Compound  Space group  Case  Theory  Remark  Theoretical smallest direct gap [eV]  measured
monoclinic SnGeSb4Te8  Cm  under uniaxial strain of +2% in the [001] direction  PBEsol0  doubtful: the step to a band edge, which was taken from another method's bands, may not hold here  1.264  -
monoclinic WSnO5  Pm  at 20 gigapascals  DFT-PBE  doubtful  1.180  -
trigonal AlGa7N8  P3m1  (0001)-plane biaxial strain: +2%, cell clamped out of plane  HSE06@PBE  -  3.091  -
trigonal AlGaAsSb  P3m1  -  HSE06@PBE  -  0.744  -
FePdAs2Se2  P21  -  DFT-PBEsol  -  0.522  -
zabuyelite (lithium carbonate)  -  -0.75% (100) biaxial strain  DFT-PBEsol  -  5.183  unstrained Li2CO3 (C2/c): optical gap 7.5 eV (roughly, between 7.1 and 7.6 eV by the onset's assumed shape, at 295 K, by reflection electron energy loss spectroscopy)
TaVO5  P21/m  -3% uniaxial strain along [100], other dimensions held  HSEsol  -  3.161  -
indium monoselenide  -  2D sheet  DFT (LDA)  -  1.673  -
MgZn2Te3  Imm2  -  mBJ  -  2.660  -
monoclinic AlGa3P3As  Cm  (001)-plane biaxial strain: +3%, cell clamped out of plane  HSE06@PBE  -  1.609  -
CuPt-ordered AlGaAs2  R3m  under uniaxial strain of +1.2% in the [0001] direction  PBE0@PBE  -  2.213  -
rhombohedral Al2CS  R3m  (0001)-plane biaxial strain: -3%, cell clamped out of plane  DFT (LDA)  -  1.599  -
trigonal Ga3InTeSe3  P3m1  +2.4% shear deformation between [1-100] and [11-20]  PBE+D3(BJ)  -  0.248  -
ilmenite-type ZnSnO3  R-3  -  HSE06@PBE  -  3.119  optical gap 3.7 eV (at an unstated temperature, by optical absorption)
BiSbSeTe2  R3m  +2.4% uniaxial strain along [0001], other dimensions held  HSE06@PBE  -  0.196  -
monoclinic ZnCdMg2O4  Pm  +1.12% shear deformation between [001] and [010]  HSE06@PBE  -  2.738  -
trigonal lanthanum yttrium sulfide  P3m1  under uniaxial strain of +2.4% in the [0001] direction  DFT-HSE06  -  3.181  unstrained LaYS3 (P21/m): band gap 2.0 eV (at an unstated temperature)
orthorhombic Al2AsSb  Pmn2_1  under uniaxial strain of -1.5% in the [010] direction  DFT-PBE  -  1.012  -
tetragonal STO  P4mm  using the BaTiO3 cell parameters  GW (G0W0 from LDA)  -  4.258  unstrained SrTiO3 (cubic perovskite, Pm-3m): smallest direct gap 3.75 eV (Γ-Γ)
monoclinic GeSi2N4  Cc  under uniaxial strain of -3% in the [001] direction, other dimensions fixed  HSE06@PBE  -  5.153  -
stishovite (SiO2)  P42/mnm  -  GW (G0W0 from LDA)  -  8.012  optical gap 8.75 eV (single crystal, 290 K, optical absorption threshold)
cubic HfCu3CsSe4  P-43m  using the RbCu3HfSe4 cell parameters  DFT-PBE  -  1.394  -
1T-SnSe2  P-3m1  -1% biaxial strain in the (0001) plane  PBE+D3(BJ)  -  1.052  unstrained SnSe2 (CdI2 type, P-3m1): smallest direct gap 1.62 eV (single crystal, 300 K, forbidden direct transitions, optical absorption edge)
HfTi3O8  P2  -  revPBE  -  2.771  -